Computed values

At the r2SCAN meta-GGA level, the (012) surface plane of MnCo3B4 [Pm, No. 6] shows an adsorption energy of O by r2SCAN of -0.95 eV, an adsorption energy of N by r2SCAN of -0.48 eV and an adsorption energy of N less that of O by r2SCAN of 0.463 eV. At the r2SCAN meta-GGA level, CrWO4 [C2/m, No. 12] shows a share of the equilibrium shape on its main form of face of 25 %, a mean surface energy of the equilibrium shape of 1.69 J/m² and a sphericity of the equilibrium shape of 0.90. At the r2SCAN meta-GGA level, Sr16YSc15O40 [Cm, No. 8] shows a formation energy of -3.43 eV/atom. At the r²SCANh level, Sc17AlIr6O36 [P1] shows a net magnetic moment of 0.00 μB/atom. At the PET-MAD level, the (112) surface plane of CuAu-I ordered InGaAs2 [P-4m2, No. 115] shows an adsorption energy of whole H2O by a learned potential, which relaxed the structures of -0.72 eV. At the r2SCAN meta-GGA level, ZrGeSi [Cmcm, No. 63] shows a shear modulus of 90 GPa and a Young's modulus of 218 GPa. At the r2SCAN meta-GGA level, the (110) surface of Ba2W2N5 [C2/m] shows a work function of 1.34 eV. At the r²SCAN+U level, SrBiVO5 [P-1, No. 2] shows a calculated least direct gap of 3.34 eV. At the r2SCAN meta-GGA level, a neutral O vacancy in ZrCuSiAs-type LaZnAsO (oxygen chemical potential at its upper limit) shows a formation energy of 6.13 eV. At the r2SCAN meta-GGA level, the (201) surface plane of BaMg2F6 [Pnma, No. 62] shows an ionization energy of 7.57 eV. At the r2SCAN meta-GGA level, Nb3Ge2 [P4/mbm, No. 127] shows a mean energy of a set of vacancies of 1.26 eV. At the r²SCAN, against HSE06's band edges level, Y on Ge's site in Cu2GeO3 [Cc] shows a defect's acceptor level, above the valence-band top of 0.61 eV, a defect's deepest level, from the nearer band edge of 0.61 eV, a peak of the defect's emission of 0.73 eV and a defect's classical barrier to capture of 0.64 eV. At the r2SCAN meta-GGA level, Ni2N [Pnnm] shows a shear modulus of 62 GPa and a Young's modulus of 168 GPa. According to r2SCAN meta-GGA, the (100) surface plane of Ca2NdNbO6 [P2_1/c, No. 14] has a surface energy of 0.98 J/m2. At the r2SCAN meta-GGA level, Rb4Mg3F10 [I4/mmm] shows a bulk modulus of 60 GPa. At the RPBE level, the (130) surface plane of Hf3AlN [Cmcm, No. 63] shows an adsorption energy of O by RPBE of -2.775 eV. At the r2SCAN meta-GGA level, the (100) surface plane of Ba3PdZn2 [Pnma, No. 62] shows a surface energy of 0.44 J/m2. According to r2SCAN meta-GGA, Ni2SiO4 [Fd-3m] has a formation energy of -1.96 eV/atom. In the lab, it shows a formation enthalpy of -1390 kJ/mol (powder, 298.15 K). According to RPBE, the (112) surface of SrGa4 [I4/mmm] (remark: on (112), next to Ga and Sr) has an energy of NH3's fragments side by side in RPBE of 0.21 eV. According to r²SCAN+rVV10, the (001) surface plane of Cu16Mg7PdGe8Te32 [I-42m, No. 121] has a surface energy of 0.50 J/m2. According to r²SCAN+rVV10, titanium(IV) carbonate (Ti(CO3)2) [R-3, No. 148] has a density of 2.80 g/cm³, an energy above competing phases of 53 meV/atom and a cohesive energy of 6.16 eV/atom. According to r²SCAN+rVV10, the (101) surface plane of Zr4GaP [P4/mcc, No. 124] has a surface energy of 2.11 J/m2. At the r2SCAN meta-GGA level, the Cl interstitial in CoGaSn [F-43m, No. 216] shows a volume that one added Cl atom takes up of 35.4 Å³ and a change of the cell's net moment with one Cl atom added of 0.38 μB. According to the study of a defect in DD-RSH-CAM (with r²SCAN+rVV10's lattice and size correction), interstitial Se in HgCdTe2 [P-4m2] has a defect's donor level by DD-RSH-CAM, below the conduction-band bottom of 0.69 eV and a defect's deepest level by DD-RSH-CAM, from the nearer band edge of 0.27 eV. According to r2SCAN meta-GGA, the (102) surface plane of AgMg2GaSe4 [I-42m, No. 121] has a surface energy of 0.47 J/m2. According to r2SCAN meta-GGA, brannerite-type MgV2O6 [C2/m] has a depth of the self-trapped hole's level of 1.82 eV and a hole self-trapping energy of 0.459 eV. According to r2SCAN meta-GGA, LiNi2Sn [Fm-3m] has a shear modulus of 30 GPa and a Young's modulus of 84 GPa. According to HSE06 hybrid DFT, MgCd3Te4 [I-42m, No. 121] has a calculated least direct gap of 2.01 eV and a calculated band gap with spin-orbit coupling of 1.72 eV. According to HSE06 hybrid DFT, LaGaTe2 [Pmc2_1, No. 26] has a calculated band gap of 0.00 eV. At the HSE06 hybrid DFT level, calcium tantalum oxynitride (CaTaO2N) [Pmc2_1, No. 26] shows a calculated least direct gap of 2.82 eV, a density of 7.23 g/cm³ and an energy above competing phases of 13 meV/atom. Measurements on CaTaO2N (orthorhombic perovskite, Pnma) find a band gap of 2.4 eV (powder, diffuse reflectance). According to HSE06 hybrid DFT, InSb3Te6 [P21/m] has a calculated band gap of 0.34 eV. According to r2SCAN meta-GGA, the (100) surface plane of AgAuS [P2_1/m, No. 11] has a surface energy of 0.12 J/m2.